Calculated properties

TPSS predicts that a Ta atom occupying a Nb lattice site (Ta(Nb)) (site 1 of 3) in trigonal Nb₃WSi₂C₆ in P3m1 (1 of 9 replaced) has a near-Fermi-level density of states (DOS, window half-width ≈ 0.4 eV) of 0.432 states/eV per atom. HSE03+SOC gives a (110) slab of Heusler MgPd₂Sb (thickness t = 6.8 Å) a work function φ of 4.49 eV. r2SCAN+rVV10+SOC predicts that a Hg atom occupying a Zn lattice site (Hg(Zn)) in rhombohedral ScZr₂Rh₄Zn in R3̄m (1 of 4 replaced) has a near-Fermi-level density of states (DOS, window half-width ≈ 0.4 eV) of 0.535 states/eV per atom. PET-OMat-S (machine-learned potential) predicts that tetragonal YMn₂B₂ in I4/mmm has a frequency of the lowest Γ-point optical mode (negative values denote imaginary frequencies) of 173.7 cm^-1. DFT-PBEsol predicts that an Al atom occupying a Ni lattice site (Al(Ni)) (site 1 of 2) in rhombohedral Cs₄CdNi₃F₁₂ in R3̄m (1 of 6 replaced) has a total magnetic moment per cell of 9 μ_B and a largest local magnetic moment (spin contribution) of 1.645 μ_B. DFT-r2SCAN gives the (110) surface of Hf4NbC2N3 in I4mm (4.5 Å film) a near-Fermi-level density of states (DOS, window half-width ≈ 0.2 eV) of 0.476 states/eV per atom. In the lab, Al (Fm-3m) shows a mean surface energy of 0.98 J/m². rev-vdW-DF2 gives the (10-11) surface of hcp Al in P63/mmc (19.6 Å film) (remark: doubtful: it includes the strain energy of another functional's geometry) a surface energy per unit area of 0.99 J m-2. DFT-PBEsol predicts that an Al atom occupying a Sn lattice site (Al(Sn)) in monoclinic Au₇AgIn₂Sn₂ in C2/m (1 of 4 replaced) has a ΔE_sub of 0.24 eV. DFT-PBEsol gives SnSi2Ge3 in C2221 an incompressibility of 71 GPa. MACE-MPA-0 (machine-learned potential) predicts that cubic Mo₁₂Rh₃Pb in Fm3̄ has a ΔE_f of 0.08 eV per atom. HISS gives a (100) slab of monoclinic W₅Mo₄ in C2/m (thickness t = 18.9 Å) (remark: doubtful: it includes the strain energy of another functional's geometry) a surface energy per unit area of 4.75 J m-2. OFR2 gives a Sb atom occupying a Cr lattice site (Sb(Cr)) in tetragonal Ta₂Cr in I4/mmm (1 of 9 replaced) (remark: doubtful: it includes the strain energy of another functional's geometry) a ΔE_sub of 0.74 eV. Measurements on BaO (rocksalt, Fm-3m) find a band gap of 4.0 eV. HSEsol predicts that hexagonal barium monoxide in P6₃/mmc has a calculated bandgap energy of 3.36 eV. DFT-PBEsol predicts that a (100) film of CaCuAl (with a thickness of about 14 Å, orientation given in the ordered crystal's own axes) has a near-Fermi-level density of states (DOS, window half-width ≈ 0.2 eV) of 0.478 states/eV per atom. TM gives a (112̄0) slab of rhombohedral KBiTe₂ in R3̄m (thickness t = 4.5 Å) a valence band maximum below the vacuum level of 4.48 eV. In experiments on In3PAs2 (alloy, F-43m), the band gap is 0.7 eV (0 K, transmission edge and photoluminescence). DFT-HSE06 gives monoclinic In₃PAs₂ in Pm a calculated widest band gap in the vicinity of the Fermi level of 0.684 eV and a calculated HOMO-LUMO energy gap ΔE_HL of 0.684 eV. DFT-r2SCAN gives a neutral vacant Au site (Va(Au)) (next to 10 Au) in triclinic BaAu₁₁Zn in P1̄ (simulation box of 26 atoms) a mean outward relaxation of the nearest neighbours around the defect of -0.125 Å and a maximum host-atom displacement Δr_max of 0.308 Å. DFT-r2SCAN gives Zn substituting for Cu (site 3 of 6) in AgCu2 in Cm (1 in 24) a cell length a of 3.928 Å, a b lattice parameter of 3.939 Å, a c of 15.80 Å, a ⟨d⟩ from the doped site to its 13 NNs of 2.701 Å and a volume change per atom of 0.455 %. DFT-HSE06 gives a neutral Ar interstitial in BaPtAs2O8 in C2/m (36-atom cell, from the pure elements) an E_form of 2.00 eV. DFT-r2SCAN gives NiFe in I41/amd a ΔE_f of -0.06 eV per atom. DFT-r2SCAN gives orthorhombic NiCu₆Ge in Amm2 a cell length a of 4.166 Å, a b lattice parameter of 5.098 Å, a c of 8.837 Å, a crystallographic density D_x of 9.072 g/cc, a mean distance to the closest neighbouring atom of 2.527 Å and a mean interatomic distance between nickel and its 12 nearest neighbouring atoms of 2.546 Å. DFT-r2SCAN predicts that triclinic ordered BaSb₀.₅As₁.₅P in P1 has an atomic volume of 28.6 Å^3/atom. DFT (LDA) predicts that a neutral vacant Pd site (Va(Pd)) in cubic TiPdNi₄ in F4̄3m (simulation box of 24 atoms) has a near-Fermi-level density of states (DOS, window half-width ≈ 0.4 eV) of 1.089 states/eV per atom. DFT-HSE06 predicts that a sheet of rhombohedral Sn₂Te₃ in R3̄m (2 monolayers) has a calculated bandgap energy of 0.00 eV.